Q: What does rVV10 give for NbPdTaTe6 (space group Cm)?
A: The density of states within about 0.2 eV of the Fermi level is 0.296 states/eV per atom.

Q: What does WC give for B2 uranium monoarsenide?
A: The density of states within about 0.2 eV of the Fermi level is 2.314 states/eV per atom, the mean Fermi velocity is 1.408 10⁵ m/s, the spin polarisation near the Fermi level is 80.15 % and the largest spin moment on one atom is 2.047 μB.
In experiments on UAs (phase not stated), the ordered moment is 1.89 μB (for U, 78 K, neutron diffraction).

Q: What does DFT-PBEsol give for CsCl-type iron monoaluminide (biaxially strained by -0.8% in the (111) plane)?
A: The density of states within about 0.2 eV of the Fermi level is 1.084 states/eV per atom, the mean Fermi velocity is 3.215 10⁵ m/s, the spin polarisation near the Fermi level is -71.04 %, the largest spin moment on one atom is 0.701 μB, the energy relative to the unstrained cell is 2.004 meV/atom and the mean in-plane stress, positive in tension is -3.611 GPa.
Experimentally, unstrained FeAl (Pm-3m) has an ordered moment of 0 μB (for Fe).

Q: What does BEEF-vdW give for Ba2PdRhSn4 (space group Amm2) (pressure: 1.5 GPa)?
A: The density of states within about 0.2 eV of the Fermi level is 0.463 states/eV per atom.

Q: What does DFT (LDA) give for PdNiSi2 (space group P21/m) (at 6 GPa)?
A: The density of states within about 0.2 eV of the Fermi level is 0.311 states/eV per atom.

Q: What does LDA (VWN) give for Ta2CSeTe (space group P3m1)?
A: The density of states within about 0.2 eV of the Fermi level is 0.189 states/eV per atom.

Task: estimate the DFT-HSE06 result for GePt3S4 (space group Pmm2).
Answer: density of states within about 0.2 eV of the Fermi level 0.418 states/eV per atom

Task: estimate the DFT-r2SCAN result for Pt3V (space group P6_3/mmc) (AFM stacking of FM (0001) layers).
Answer: density of states within about 0.2 eV of the Fermi level 1.035 states/eV per atom, largest spin moment on one atom 1.361 μB and energy relative to the ferromagnetic start -7.78 meV per V atom
When Pt3V (phase not stated) is measured, the ordered moment is 1 μB (for V, 1.7 K, atomically ordered).

Q: What does DFT-PBEsol give for Co2Al3 (space group I4/mmm)?
A: The density of states within about 0.2 eV of the Fermi level is 0.450 states/eV per atom, the spin polarisation near the Fermi level is 2.93 % and the largest spin moment on one atom is 0.547 μB.

Q: What does DFT-r2SCAN give for Ni4Ta3 (space group I4/mmm) (+2% strain along [100], no Poisson relaxation)?
A: The density of states within about 0.2 eV of the Fermi level is 0.472 states/eV per atom, the energy relative to the unstrained cell is 4.856 meV/atom and the uniaxial stress, positive in tension is 5.729 GPa.

Task: estimate the vdW-DF3-opt1 result for Pd (space group Fm-3m) (+0.75% biaxial strain in the (111) plane).
Answer: density of states within about 0.2 eV of the Fermi level 2.299 states/eV per atom and mean Fermi velocity 2.840 10⁵ m/s

Q: What does rMS-RPBEl give for HfSTe (space group R-3m)?
A: The density of states within about 0.2 eV of the Fermi level is 0.186 states/eV per atom.